crystal & space group & case & experimental value & theory & remark & result \\
\hline
Sc3Ir2Ag3 & P-62m & - & - & hybrid DFT (HSE06) & - & electronic DOS in a window of about ±0.2 eV centered on the Fermi energy 0.375 states/eV per atom; G$_H$ 46.20 GPa; polycrystalline Young's modulus (Hill) 121.5 GPa; second-order elastic constant C$_{11}$ 171.3 GPa; second-order elastic constant C$_{12}$ 90.91 GPa; second-order elastic constant C$_{13}$ 68.17 GPa \\
cubic Mn$_4$Se$_3$S & P$\bar{4}$3m, no. 215 & - & - & PBEsol+SOC & not the ground state & electronic DOS in a window of about ±0.2 eV centered on the Fermi energy 0.544 states/eV per atom; highest spin moment of any atom 4.242 μB; largest single-atom μ$_{orb}$ (magnitude) 0.015 μB \\
D022 ZrAl$_3$ & - & - & - & DFT (LDA) & - & electronic DOS in a window of about ±0.2 eV centered on the Fermi energy 0.342 states/eV per atom; average band velocity magnitude at E$_F$ 5.893 10⁵ m/s \\
orthorhombic NiPt & Pmma, no. 51 & pressurized to 3 GPa & Ni0.5Pt0.5 (alloy, Fm-3m) at ambient pressure: ordered moment 0.28 μB (for Ni, magnetic diffuse neutron scattering) & MS1 & - & electronic DOS in a window of about ±0.2 eV centered on the Fermi energy 0.632 states/eV per atom; average band velocity magnitude at E$_F$ 4.045 10⁵ m/s; electron spin polarization in an energy window around E$_F$ -34.51 %; highest spin moment of any atom 1.128 μB \\
tetragonal Ti$_5$WCo$_4$ & P4/mmm, no. 123 & pressurized to 10 GPa & - & DFT (PBEsol) & - & electronic DOS in a window of about ±0.2 eV centered on the Fermi energy 0.989 states/eV per atom \\
orthorhombic GaAlNBi & Pmn2$_1$, no. 31 & +2.4% (010) biaxial strain & - & v2-sregTM & - & electronic DOS in a window of about ±0.2 eV centered on the Fermi energy 0.311 states/eV per atom \\
AgCuCoSn & Pmmm & - & - & DFT (r2SCAN) & - & electronic DOS in a window of about ±0.2 eV centered on the Fermi energy 0.632 states/eV per atom; average band velocity magnitude at E$_F$ 3.828 10⁵ m/s \\
tetragonal MgPt$_2$Al & P4/mmm, no. 123 & +1% uniaxial deformation along [001] & - & MS0 & - & electronic DOS in a window of about ±0.2 eV centered on the Fermi energy 0.232 states/eV per atom; average band velocity magnitude at E$_F$ 8.963 10⁵ m/s; energy difference ΔE with respect to the unstrained lattice 0.768 meV atom⁻¹; uniaxial stress (+ tensile, − compressive) 1.522 GPa \\
Sc6TeSe & Amm2 & +3% biaxial strain in the (001) plane & - & LAK & doubtful: the average over energy may be far from the value at the Fermi level itself, and can even change the other way & electronic DOS in a window of about ±0.2 eV centered on the Fermi energy 1.094 states/eV per atom \\
tetragonal Zr$_4$TaN$_4$ & I4/m, no. 87 & +3% equibiaxial strain in (001), other strain components zero & - & vdW-DF-cx & - & electronic DOS in a window of about ±0.2 eV centered on the Fermi energy 0.380 states/eV per atom \\
monoclinic Cu$_2$HgSnSeTe$_3$ & Cm, no. 8 & - & - & N12 & - & electronic DOS in a window of about ±0.2 eV centered on the Fermi energy 0.075 states/eV per atom \\
monoclinic RhMnSe$_4$ & C2/m, no. 12 & - & - & rev-vdW-DF2 & - & electronic DOS in a window of about ±0.2 eV centered on the Fermi energy 0.487 states/eV per atom; electron spin polarization in an energy window around E$_F$ 3.89 %; highest spin moment of any atom 2.859 μB \\
rhombohedral Li$_4$Zn$_3$ & R$\bar{3}$m, no. 166 & initial space group R$\bar{3}$m & - & DFT (PBEsol) & - & electronic DOS in a window of about ±0.2 eV centered on the Fermi energy 0.295 states/eV per atom; total-energy difference E − E_I4/mmm -32.30 meV atom⁻¹ \\
trigonal SrCd$_5$Bi$_4$ & P$\bar{3}$m1, no. 164 & +1% uniaxial deformation along [11$\bar{2}$0] & - & DFT (r2SCAN) & - & electronic DOS in a window of about ±0.2 eV centered on the Fermi energy 0.229 states/eV per atom; energy difference ΔE with respect to the unstrained lattice 0.215 meV atom⁻¹; uniaxial stress (+ tensile, − compressive) 0.301 GPa \\
monoclinic Ti$_3$Nb$_2$Cr$_2$ & C2/m, no. 12 & - & - & DFT (r2SCAN) & - & electronic DOS in a window of about ±0.2 eV centered on the Fermi energy 1.283 states/eV per atom \\
YWF6 & Fm-3m & +1% biaxial strain in the (001) plane & - & DFT (PBEsol) & - & electronic DOS in a window of about ±0.2 eV centered on the Fermi energy 1.610 states/eV per atom; energy difference ΔE with respect to the unstrained lattice 2.484 meV atom⁻¹; mean in-plane normal stress in the tension-positive convention 2.453 GPa \\
tetragonal BaHgSb$_2$ & P4/nmm, no. 129 & - & - & DFT (r2SCAN) & doubtful & electronic DOS in a window of about ±0.2 eV centered on the Fermi energy 0.178 states/eV per atom \\
rocksalt TaC & - & -3.6% (111) biaxial strain & - & LAK & - & electronic DOS in a window of about ±0.2 eV centered on the Fermi energy 0.279 states/eV per atom; average band velocity magnitude at E$_F$ 10.61 10⁵ m/s; energy difference ΔE with respect to the unstrained lattice 66.14 meV atom⁻¹; mean in-plane normal stress in the tension-positive convention -27.01 GPa \\
orthorhombic WInO$_4$ & Cmmm, no. 65 & +2% strain along [010], no Poisson relaxation & - & DFT (PBEsol) & - & electronic DOS in a window of about ±0.2 eV centered on the Fermi energy 0.230 states/eV per atom; energy difference ΔE with respect to the unstrained lattice 4.191 meV atom⁻¹; uniaxial stress (+ tensile, − compressive) 5.751 GPa \\
AuAl8 & I4/mmm & - & - & AM05 & - & electronic DOS in a window of about ±0.2 eV centered on the Fermi energy 0.333 states/eV per atom \\
La2CuIrAs2O2 & P-4m2 & -3% biaxial strain in the (001) plane & - & DFT (PBEsol) & - & electronic DOS in a window of about ±0.2 eV centered on the Fermi energy 0.483 states/eV per atom; energy difference ΔE with respect to the unstrained lattice 13.70 meV atom⁻¹; mean in-plane normal stress in the tension-positive convention -3.900 GPa \\
Ni5CuIn4 & P4/mmm & - & - & N12 & - & electronic DOS in a window of about ±0.2 eV centered on the Fermi energy 0.463 states/eV per atom \\
orthorhombic Nd$_2$Co$_2$Al & Immm, no. 71 & pressurized to 10 GPa & - & DFT (r2SCAN) & - & electronic DOS in a window of about ±0.2 eV centered on the Fermi energy 0.850 states/eV per atom; electron spin polarization in an energy window around E$_F$ 19.93 %; highest spin moment of any atom 2.844 μB \\
2H-TaS$_2$ & - & +2.4% strain along [1$\bar{1}$00], no Poisson relaxation & - & r2SCAN+rVV10 & - & electronic DOS in a window of about ±0.2 eV centered on the Fermi energy 0.788 states/eV per atom; energy difference ΔE with respect to the unstrained lattice 7.371 meV atom⁻¹; uniaxial stress (+ tensile, − compressive) 4.807 GPa \\